* Nb2TiCN2 (P-3m1): r2SCAN with the coupling to phonons Sommerfeld coefficient γ in r2SCAN 15.03 mJ/(mol K²)
* CsAs (P63/mmc): DFT-r2SCAN formation energy -0.53 eV per atom
* ZnNaN (P4/nmm): DFT-r2SCAN volume 12.5 Å³ per atom
* NaCl-type NaI, temperature: 300: Boltzmann equation in r2SCAN+rVV10 mean lattice thermal conductivity in r2SCAN with dispersion forces at 300 K 2.14 W/(m K), lattice thermal conductivity in its worst direction at 300 K by the Boltzmann equation in r2SCAN 2.14 W/(m K), ratio of the best direction's lattice thermal conductivity to the worst's at 300 K by the Boltzmann equation in r2SCAN 1.00, mean width of the phonons, as a share of their frequency, at 300 K by the Boltzmann equation in r2SCAN 7.6 %, share of the lattice thermal conductivity that is tunnelling between modes at 300 K by the Boltzmann equation in r2SCAN 3 %; vs measured: thermal conductivity = 1.33 W/(m K) (NaCl structure, 298 K)
* SrSb2Te (P4/mmm): DFT-PBEsol magnetic moment 0.00 μB per atom
* KICl2 (R-3m): DFT-r2SCAN density 3.02 g/cm³, energy above competing phases 60 meV/atom, cohesive energy 2.38 eV/atom
* NaCsSe (P4/nmm): DD-r2SCANH with spin-orbit coupling theoretical band gap 4.03 eV
* ZnTi2C MAX phase: DFT-r2SCAN phonon-limited resistivity at 300 K 28.5 μΩ cm
* AgRb2AsCl6 (Fm-3m): DFT-HSE06 formation energy -1.25 eV per atom
* Be2PtRu (Fm-3m): DFT-r2SCAN density 11.96 g/cm³, energy above competing phases 64 meV/atom, cohesive energy 5.42 eV/atom, states at Fermi level 0.65 per eV per atom
* Rh2Ca3O6 (C2/m): DFT-HSE06 theoretical least direct gap 3.43 eV
* Co3YGe2 (P6/mmm): DFT-PBE density 7.76 g/cm³, energy above competing phases 36 meV/atom, cohesive energy 4.92 eV/atom, states at Fermi level 0.44 per eV per atom
* KCaI3 (Pnma): r2SCAN+rVV10 density 3.88 g/cm³, energy above competing phases -6 meV/atom, cohesive energy 3.29 eV/atom; vs measured: KCaI3 (Cmcm): density = 3.81 g/cm³
* Ni3Hf3Sb4 (I-43d): DFT-r2SCAN magnetic moment 0.00 μB per atom
* PaB2 (P6/mmm): DFT-r2SCAN formation energy -0.69 eV per atom
* Pd2PrSi2 (I4/mmm), (103) face: DFT-r2SCAN surface energy 1.27 J/m²
* ZnBaO2 (P3121): r2SCAN+rVV10 volume 16.6 Å³ per atom; vs measured: volume = 16.84 Å³/atom (diffraction)
* B1 SrTe: DFT-r2SCAN (remark: without LO-TO splitting) highest zone-center phonon 117 cm⁻¹
* ZnBe2 (Fd-3m): DFT-r2SCAN volume 9.8 Å³ per atom
* LiY2CBi (P4/mmm): DFT-r2SCAN volume 21.3 Å³ per atom
* Be2SiS4 (I-42m): DFT-r2SCAN rise of pressure for each kelvin at fixed volume and 300 K by r2SCAN 1.45 MPa/K, thermoelastic relaxation strength at 300 K by r2SCAN 5.22 parts per thousand
* IrNi2Nb (Pmmn): DFT-PBEsol magnetic moment 0.00 μB per atom
* AlZn2Ni4Li3 (R3m): the learned potential PET-OMATPES, at its own relaxed structure and not DFT's volume, as a learned potential alone relaxes it 11.65 Å³ per atom, formation energy, as a learned potential alone relaxes it -0.236 eV per atom, energy above rivals, as a learned potential alone relaxes it 37 meV per atom
* Nb7Sc (P4/mmm), ISPIN = 1: DFT-r2SCAN density 7.71 g/cm³, cohesive energy 6.05 eV/atom, states at Fermi level 1.40 per eV per atom
* Ni2LiSi (Fm-3m): DFT-PBEsol rise of the phonon-limited resistivity with temperature at 300 K 0.38 % per K
* Sb2S3 (P21/m): DFT-PBEsol electronic permittivity 13.99, lowest optical vibration at Γ 48 cm⁻¹, highest vibration at Γ, with the longitudinal shift 326 cm⁻¹, mean frequency of the polar vibrations 70 cm⁻¹; vs measured: Sb2S3 (phase not stated): electronic permittivity = 9.5 (single crystal, along c, 90 K, far-infrared reflectivity)
* CdPb6TeO10 (C2221): DFT-r2SCAN formation energy -1.27 eV per atom
* Hg2Zn2S3O12 (C2/c): DFT-r2SCAN magnetic moment 0.00 μB per atom
* Ti2BaO5 (C2): DFT-r2SCAN density 5.09 g/cm³, energy above competing phases 5 meV/atom, cohesive energy 6.59 eV/atom; vs measured: density = 5.2 g/cm³ (monoclinic, single crystal)
* Ge2P (F-43m): PBEsol, Reuss's bound at 300 K Reuss bulk modulus at 300 K by PBEsol 53.1 GPa
* NbTaAg2O6 (R3): DFT-HSE06 theoretical least direct gap 3.49 eV, theoretical band gap with spin-orbit coupling 3.35 eV
* AuBaSb (P63/mmc): DFT-r2SCAN density 8.06 g/cm³, energy above competing phases -127 meV/atom, cohesive energy 3.75 eV/atom, states at Fermi level 0.03 per eV per atom